Computed values

Crystal  Symmetry  Case  Functional  Remark  Result  experiment
Mn3Ni3Cd2C2  P4mm, no. 99  -  PET-OMat-S (machine-learned potential)  -  shear modulus (Hill average) 62.94 GPa; Young's modulus (Hill average) 162.9 GPa; elastic constant C11 223.0 GPa; elastic constant C12 90.95 GPa; elastic constant C13 78.16 GPa; elastic constant C33 245.3 GPa  -
W2S3Se  -  sheet  GGA-PBEsol  -  mean distance to the nearest neighbour 2.418 Å; height between the outermost atoms 3.290 Å; lattice constant a 3.177 Å; lattice constant b 5.496 Å; mean distance from the W site to its 6 nearest neighbours 2.431 Å  -
Zn3S2Te  I-4m2, no. 119  -  Stillinger-Weber (force field)  -  shear modulus (Hill average) 29.04 GPa; Young's modulus (Hill average) 78.65 GPa; elastic constant C11 167.5 GPa; elastic constant C12 62.30 GPa; elastic constant C13 68.28 GPa; elastic constant C33 100.4 GPa  -
ordered Rb0.5Li0.5BiO2  C2, no. 5  -  GGA-PBE  -  energy of formation -1.4 eV/atom  -
Ba2NiWS6  Fm-3m, no. 225  -  revPBE  -  density of states within about 0.2 eV of the Fermi level 0.360 states/eV per atom  -
MnO2  Pnnm  +3% uniaxial strain along [001]  GGA-PBE  -  net moment 0.0 μB/atom  -
PtSe  P42/mmc  on the lattice of PtS  r²SCAN  without LO-TO splitting  top optical phonon 365 cm-1  -
Mn2PCl  P3m1, no. 156  AFM, alternating (11-20) planes  revPBE  -  density of states within about 0.2 eV of the Fermi level 0.637 states/eV per atom; largest spin moment on one atom 3.399 μB  -
PbLa2TiO6  R-3, no. 148  -  LDA (VWN)  -  hole mass (harmonic mean over directions) 0.813 m_e  -
hafnium orthosilicate  Cmmm, no. 65  -  HSEsol  -  calculated band gap 3.4 eV  HfSiO4 (amorphous): band gap = 6.0 eV
Zr2Au2In  P4/mbm  -  LDA  doubtful: it includes the strain energy of another functional's geometry  energy of formation -0.6 eV/atom  -
Al7As6Sb  I-4m2, no. 119  -  PET-OMAD-S (machine-learned potential)  -  volume 24 Å³/atom  -
rocksalt indium(III) nitride  Fm-3m, no. 225  at the lattice parameters of HfN  optB88-vdW  -  calculated band gap 0.6 eV  unstrained InN (P63mc): band gap = 0.7 eV (300 K, direct)
MnFe2Ni9  P4/mmm  +1% biaxial strain in the (001) plane  GGA-PBEsol  -  volume 11 Å³/atom  -
trigonal barium silicide  -  -  WC  -  energy of formation -0.5 eV/atom  BaSi2 (Pnma): formation enthalpy = -140 kJ/mol (powder, Knudsen effusion vapour pressures)
K6BiAs  P4/mmm  -  LDA  -  energy of formation -0.5 eV/atom  -
AgInPI  R3m, no. 160  -  PET-OMat-S (machine-learned potential)  without LO-TO splitting  top optical phonon 202 cm-1  -
cubic perovskite FeBiO3  -  -  GGA-PBE  doubtful  net moment 0.7 μB/atom  FeBiO3 (perovskite): saturation moment per atom = 0.01 μB (in a saturating field, 5 K, weak ferromagnetism of canted antiferromagnet, epitaxial film, SQUID magnetometry)
Pb2TiNbO6  P4/mmm, no. 123  -  LDA  -  density of states within about 0.2 eV of the Fermi level 0.243 states/eV per atom  -
GeSi3O8  Immm  -  PET-OMat-S (machine-learned potential)  -  volume 8 Å³/atom  -
ordered NiGe0.5Si0.5  P21/m, no. 11  -  r²SCAN  -  density of states at the Fermi level 0.253 states/eV per atom  -
Ti2RhGa  Pmmm, no. 47  -  PET-OMat-S (machine-learned potential)  -  bulk modulus 142 GPa  -
In3AlAs3Bi  Amm2  -  PW91  -  calculated band gap 0.0 eV  -
PAsO4  Pnma, no. 62  -  HSE06@PBE  -  calculated smallest direct gap 6.423 eV  -
W4Ta  R-3m, no. 166  -  LDA  -  density of states within about 0.2 eV of the Fermi level 0.391 states/eV per atom  -
InSc5N6  P-6m2, no. 187  -  MACE-MPA-0 (machine-learned potential)  -  energy of formation -1.5 eV/atom  -
Mg2CdCaS4  Cm  -  LDA  -  hole mass (harmonic mean over directions) 1.721 m_e  -
InGaO3  Cm, no. 8  -  GGA-PBE  -  lattice constant a 12.89 Å; lattice constant b 3.276 Å; lattice constant c 6.138 Å; density 6.076 g/cm³; mean distance to the nearest neighbour 1.966 Å; β of the conventional cell 101.2 °  -
Sn5CuO6  Pm, no. 6  -  r2SCAN+D3(BJ)  -  density of states within about 0.4 eV of the Fermi level 0.169 states/eV per atom  -
Au4Co2Pd3Sb3  P3m1, no. 156  -  MACE-MPA-0 (machine-learned potential)  without LO-TO splitting  top optical phonon 246 cm-1  -
tantalum(V) oxide  Cmmm, no. 65  +3% uniaxial strain parallel to [100]  PW91  doubtful  mean electron mass 0.42 m_e  -
cubic germanium monotelluride  -  -3% (001) biaxial strain  GGA-PBEsol  -  density 6.862 g/cm³; mean distance to the nearest neighbour 2.865 Å; shortest distance from Ge to its first shell of neighbours 2.865 Å; longest distance from Ge to its first shell of neighbours 2.955 Å; strain normal to the (001) plane 0.006 %  unstrained GeTe (halite, Fm-3m): density = 6.14 g/cm³